How well do first-principles methods describe Na2Ni2B12O21 (C2/c)?

Volume
- calculated, r²SCAN: 9.76 Å³/atom
- calculated, r2SCAN+U: 9.8 Å³/atom
- measured: 9.78 Å³/atom (diffraction)